Computed values

formula & space group & measured & functional & remark & V/N [Å^3/atom] \\
\hline
ScZrFeSiGe & Cm & - & r2SCAN meta-GGA & - & 16.4 \\
Rh$_{2}$ZnIn$_{2}$ & P4/mbm, no. 127 & - & r2SCAN meta-GGA & - & 17.2 \\
Hf$_{6}$HgBi$_{2}$ & P$\bar{6}$2m, no. 189 & - & HSE06 hybrid DFT & - & 22.7 \\
ScNi2Al & Fm-3m & - & r2SCAN meta-GGA & - & 13.5 \\
CuZn$_{2}$Al & I4/mmm, no. 139 & - & DFT (PBEsol) & - & 13.6 \\
La$_{3}$YZn$_{3}$Ga & R3m, no. 160 & - & DFT (PBEsol) & - & 24.3 \\
VRu$_{8}$ & I4/mmm, no. 139 & - & DFT (PBEsol) & - & 13.4 \\
AuIn & P6$_{3}$/mmc, no. 194 & - & PET-OMat-S (machine-learned potential) & - & 23.6 \\
HHgOF & Pmn2$_{1}$, no. 31 & HHgOF (P212121): volume = 12.59 Å³/atom (diffraction) & SevenNet-0+D3(BJ) (machine-learned potential) & - & 12.5 \\
ZrTiCu & P4/nmm & - & MS-B86bl & - & 17.4 \\
CdNb$_{2}$O$_{6}$ & Amm2, no. 38 & - & PET-OMAD-S+D3(BJ) (machine-learned potential) & - & 18.9 \\
Li$_{4}$OBr$_{2}$ & Fmmm, no. 69 & - & PBEsol+D3 & - & 14.4 \\
Pb$_{2}$Sn$_{2}$Te$_{3}$Se & Cm, no. 8 & - & r2SCAN+rVV10 & - & 31.8 \\
Rh$_{3}$Mg$_{2}$Ga & P4/mmm, no. 123 & - & HSE06 hybrid DFT & - & 14.2 \\
HfZrSn & Pnma, no. 62 & - & MACE-MPA-0 (machine-learned potential) & - & 22.2 \\
Ag$_{2}$GaAl$_{4}$ & R$\bar{3}$m, no. 166 & - & DFT (PBEsol) & - & 16.4 \\
ZrPt$_{4}$Hg$_{4}$ & I4/mmm, no. 139 & - & MACE-MPA-0 (machine-learned potential) & - & 18.4 \\
Mo$_{3}$WS$_{6}$ & Pm, no. 6 & - & GFN1-xTB (tight binding) & doubtful: it relaxed to a cell whose proportions differ from the given one's by over 8% & 18.1 \\
V$_{3}$Ag$_{2}$ & Fmmm, no. 69 & - & PET-OMat-S (machine-learned potential) & - & 15.3 \\
Mg2Cd4S5Te & Cm & - & DFT (PBEsol) & - & 25.6 \\
IrRhZnSi & F$\bar{4}$3m, no. 216 & - & PET-MAD-S 1.6 (machine-learned potential) & - & 12.9 \\
MnPd2Au3Ni6 & Pmm2 & - & MACE-MPA-0 (machine-learned potential) & - & 13.9 \\
CoTiO3 & R-3 & volume = 10.27 Å³/atom (diffraction) & r2SCAN meta-GGA & - & 10.2 \\
Sc$_{4}$MoAl$_{3}$ & Fmmm, no. 69 & - & DFT (PBEsol) & - & 18.6 \\
GaBN$_{2}$ & P3m1, no. 156 & - & PET-OMat-S (machine-learned potential) & - & 8.8 \\
Sc$_{3}$FeRu$_{2}$Si$_{3}$ & Amm2, no. 38 & - & DFT (PBEsol) & - & 14.8 \\
Rh$_{3}$Co$_{4}$Ti & Pmm2, no. 25 & - & PET-OMat-S (machine-learned potential) & - & 12.7 \\
SiGe & P4$_{1}$22, no. 91 & - & DFT (PBEsol) & - & 21.3 \\
HfPd$_{2}$O$_{6}$ & P$\bar{3}$1m, no. 162 & - & HSE06 hybrid DFT & - & 11.0 \\
WReO$_{6}$ & Amm2, no. 38 & - & rev-vdW-DF2 & - & 12.6 \\
CaAu$_{2}$SiGe & Fmm2, no. 42 & - & PET-OMat-S (machine-learned potential) & - & 20.3 \\
Rh$_{2}$CuAl$_{3}$ & P4/mmm, no. 123 & - & DFT (PBEsol) & - & 13.1 \\